Simulation summary

Calculations on hexagonal AlInO3 (P63/mmc) (using the ScInO3 cell parameters) with DFT (LDA) yield a static dielectric constant ε_0 of 15.5. Calculations on trigonal LiW3S6 (P-3m1) with PBE+D3(BJ) yield a formation enthalpy of -0.73 eV per atom. Calculations on trigonal HfMoCN (P3m1) (under biaxial strain of -2.4% in the (0001) plane) with MACE-MPA-0 (machine-learned potential) yield a V/N of 11.1 Å³/atom. Calculations on trigonal LiCdCoF6 (P-31c) (FM) with DFT (PBE) yield a formation enthalpy of -2.22 eV per atom. With DFT (PBE), we obtain for monoclinic Ta3WC4 (C2/c) a V/N of 10.9 Å³/atom. With DFT (LDA), we obtain for triclinic Zr2Br5Cl3 (P1) a calculated electronic band gap of 2.60 eV. Calculations on AuPdIn (F-43m) with PET-OMAD-S (machine-learned potential) (remark: without LO-TO splitting) yield a highest phonon wavenumber at q = 0 (without LO–TO splitting) of 161 cm-1. Calculations on hcp tungsten with PET-OMat-S (machine-learned potential) yield a V/N of 16.6 Å³/atom. Measurements on W (Im-3m) find a volume of 15.85 Å³/atom (diffraction). Calculations on In3Ga2P3As2 (Imm2) (+0.5% biaxial strain in the (001) plane) with DFT (PBEsol) yield a distance from indium to the furthest atom in its first coordination sphere of 2.605 Å and a (001) out-of-plane strain of -0.517 %. With DFT (PBE), we obtain for rhombohedral Li2Cr3TeO8 (R-3m) a magnetic moment per atom of 0.57 μB/atom. With GLLB-SC, we obtain for hexagonal KCaCO3F (P-6m2) a calculated electronic band gap of 8.69 eV. Calculations on rhombohedral PbCdSe2 (R-3m) (under biaxial strain of +3% in the (0001) plane) with DFT (PBEsol) yield a calculated direct band gap of 0.333 eV. Calculations on monoclinic In2GaAlS6 (Cm) with PBE+D3(BJ) (remark: doubtful) yield a direction-averaged hole mass m_h (harmonic mean) of 1.081 mₑ. With revPBE, we obtain for tetragonal La6ZnPbC2 (P4/mmm) a density of states within about 0.2 eV of the Fermi energy of 0.877 states/eV per atom. With PET-OMat-S (machine-learned potential), we obtain for IrCo2 (P3m1) (-2% biaxial strain in the (0001) plane) a total energy per atom referenced to zero strain of 14.36 meV per atom and an average in-plane stress (tensile positive) of -9.603 GPa. Calculations on tetragonal MoNbN2 (P4/mmm) with DFT (PBEsol) yield a calculated density of 8.833 g/cm^3, a mean nearest-neighbour distance of 2.159 Å, a unit-cell edge length a of 3.073 Å, a cell length c of 4.317 Å and a mean distance d_avg of the 6 nearest atoms from the Mo site of 2.168 Å.